First-principles data

formula  space group  system  theory  remark  result  measured
BiI3 (bismuth(III) iodide)  -  2D sheet  PBEsol  -  CBM depth below vacuum 3.7 eV  -
Rb3BrI2  P-3m1  -  WC  -  harmonic average of the effective mass of holes over crystal directions 1.305 m_0  -
WTe2 (tungsten(IV) telluride)  -  2D sheet  r2SCAN  -  average nearest-neighbour interatomic distance 2.729 Å; thickness between the outermost atoms 3.588 Å; unit cell dimension a 3.561 Å; average nearest-neighbor distance at the 3-coordinate Te site 2.729 Å  -
rock-salt HfN  Fm-3m  -  LDA  -  electronic density of states near the Fermi level (within about 0.2 eV) 0.293 states/eV per atom; mean magnitude of the group velocity on the Fermi surface 11.26 10⁵ m/s  -
SnPbSeTe  Pmn21  at 6 GPa  B3LYP  -  theoretical E_gap 1.0 eV  -
MgSnN2 (magnesium tin nitride)  R3m  -  r2SCAN  doubtful: the gap is so narrow that the bands may be crossed or inverted  theoretical E_gap 0.0 eV  MgSnN2 (alloy, Fm-3m): band gap = 2.3 eV
ordered Ta0.2Nb0.8N  Amm2  -  PBEsol  -  volume per atom 11 Å³ per atom  -
FeGa4  Im-3m  -  LDA  doubtful  volume per atom 16 Å³ per atom  -
cubic lanthanum iron oxide  Pm-3m  -  PBE  -  formation energy from the elements -2.4 eV atom⁻¹  LaFeO3 (Pnma): formation enthalpy = -2.801 eV/atom (compiled experimental thermochemistry)
rutile molybdenum(IV) oxide  P42/mnm  -  PBEsol  -  ρ_calc 6.307 g/cc; average nearest-neighbour interatomic distance 1.992 Å; unit cell dimension a 4.618 Å; lattice constant c 3.159 Å; average nearest-neighbor distance at the 6-coordinate Mo site 2.017 Å  a = 4.847, c = 2.814 Å (diffraction); MoO2 (tugarinovite, P21/c): density = 6.46 g/cm³
ordered Sn0.5Si0.5C  P3m1  -1% [0001] uniaxial strain  PET-MAD-S 1.6+D3(BJ) (machine-learned potential)  -  energy difference ΔE with respect to the unstrained lattice 1.652 meV/atom; uniaxial stress (tension positive) -4.140 GPa  -
SiC2O6  C222  -  PBEsol  -  unit cell dimension a 4.365 Å; lattice constant b 8.135 Å; lattice constant c 5.000 Å; ρ_calc 2.770 g/cc; average nearest-neighbour interatomic distance 1.400 Å  -
ordered W0.25Mo0.75  P2/m  -  r2SCAN  -  volume per atom 16 Å³ per atom  -
Ga2AlN3  P-3m1  at 8 GPa  GW (G0W0@PBE)  -  theoretical direct band gap 3.500 eV  Ga2AlN3 (alloy, P63mc): band gap = 4.09 eV (film, photoluminescence peak)
Ga4Al2P5Sb  Pm  -  PET-MAD-S 1.6 (machine-learned potential)  -  modulus of rigidity (Hill average) 42.95 GPa; Hill-averaged Young's modulus 107.4 GPa  -
Zr2InS3  P-3m1  -  r2SCAN  -  electronic density of states near the Fermi level (within about 0.2 eV) 0.452 states/eV per atom  -
W2Ta2SSe7  P3m1  -  PBE+D3(BJ)  -  volume per atom 20 Å³ per atom  -
Fe3CoPt3Ni5  Pmm2  (001) plane strained biaxially by -2.25%, remaining dimensions unchanged  PBE  -  electronic density of states near the Fermi level (within about 0.4 eV) 0.871 states/eV per atom; spin polarisation near the Fermi level -49.55 %; maximum site-projected spin moment 2.929 μ_B; energy difference ΔE with respect to the unstrained lattice 19.16 meV/atom; average in-plane stress (tensile positive) -11.37 GPa  -
Nb3SnSe2S6  -  sheet, +3% biaxial strain in its plane  PBEsol  doubtful  electronic density of states near the Fermi level (within about 0.2 eV) 0.385 states/eV per atom  -
SnMoS4  P-6m2  -  LDA  -  volume per atom 19 Å³ per atom  -
ordered Si0.5Ge2.5N4  Pm  (010) plane strained biaxially by +1.5%, remaining dimensions unchanged  r2SCAN  -  me* 0.27 m_0  -
ordered Si0.5Ge0.5  R3m  (0001) plane strained biaxially by +2.4%, remaining dimensions unchanged  PBEsol  doubtful: the gap is so narrow that the bands may be crossed or inverted  theoretical E_gap 0.1 eV  Si0.5Ge0.5 (alloy, amorphous): optical gap = 1.45 eV (film, hydrogenated a-Si,Ge:H, about 50 at.% Ge, glow discharge, Tauc plot)
MnSe (manganese monoselenide)  R-3m  under 6 GPa pressure  BLYP  -  net magnetization 0.0 μB/atom  -
MgNiTi2O6  R3  -  rigid-ion Morse (force field)  -  elastic tensor component C44 58.74 GPa; polycrystalline Poisson's ratio ν (Hill average) 0.294; speed of sound (longitudinal, polycrystalline) 7.986 km/s; speed of sound (shear waves, polycrystal) 4.315 km/s; Debye temperature derived from elastic moduli 655.2 K  -